DFT results

Crystal, Symmetry, Case, Method, Volume [Å³ per atom], experimental value
NbC, P63/mmc, -, DFT-PBEsol, 11.0, NbC (Fm-3m): volume 11.16 Å³/atom (diffraction)
PdAuIn4Sb4, C222, -, DFT-PBEsol, 24.3, -
Ru4GeSi3, R3, +4.5% biaxial strain in the (11-20) plane, DFT (r2SCAN), 14.2, -
Cr2Nb2C3Si, P3m1, -0.5% equibiaxial strain in (0001), DFT (LDA), 10.6, -